DFT results

With PBEsol, we obtain for Rb2CsNbO4 (I-42m) a calculated energy band gap of 3.5 eV.

With PBEsol, we obtain for Sn6In6P2N (C2/m) (lattice fixed to that of Ti6In6P2N) a calculated energy band gap of 0.0 eV.

With LDA, we obtain for PbSnO3 (I4/mcm) (biaxially strained by +0.75% in the (001) plane) a calculated energy band gap of 1.6 eV. As measured, unstrained PbSnO3 (Fd-3m) has a band gap of 2.8 eV (powder, UV-vis diffuse reflectance).

Calculations on ordered Cd0.8Zn0.2S0.2Te0.2Se0.6 (C2) (+1.6% strain applied along the [010] axis) with HSE06 yield a calculated energy band gap of 1.5 eV.

Calculations on Ni2SSe2 (R-3m) (at 6 GPa) with HSE06 yield a calculated energy band gap of 0.0 eV.

With TASK, we obtain for Ti8Si2C3N (Cm) a calculated energy band gap of 0.0 eV.

Calculations on CoPt7 (I4/mmm) (biaxially strained by -0.8% in the (001) plane) with r2SCAN yield a calculated energy band gap of 0.0 eV.

Calculations on Ag9Li (Pmmm) with HSE06 yield a calculated energy band gap of 0.0 eV.

Calculations on Mg2Pt4B (Cmmm) with HSE03 yield a calculated energy band gap of 0.0 eV.

With HSE06, we obtain for SrPd2GaAl (I-4m2) a calculated energy band gap of 0.0 eV.

Calculations on CsSbTe2 (R3m) (+2.4% shear strain between [0001] and [11-20]) with HSE06 yield a calculated energy band gap of 1.1 eV.

Calculations on Y2O3 (Pbca) (lattice fixed to that of In2O3) with PBEsol yield a calculated energy band gap of 4.7 eV. Measurements on unstrained Y2O3 (Ia-3) find a band gap of 5.6 eV (approximate value).

Calculations on Sc2Ge3S3Te3 (R3m) with HSE06 yield a calculated energy band gap of 0.0 eV.

With HSE06, we obtain for Pb2Cd2SnSe5 (P-1) (at 1 GPa) a calculated energy band gap of 0.8 eV.

With HSE06, we obtain for SrIn2O4 (R-3m) a calculated energy band gap of 2.3 eV. In the lab, SrIn2O4 (tunnel structure, Pnma) shows a band gap of 3.6 eV.

Calculations on C10H2Cl2O2S2 (P21/c) (at 8 GPa) with HSE06+D3(BJ) yield a calculated energy band gap of 0.8 eV.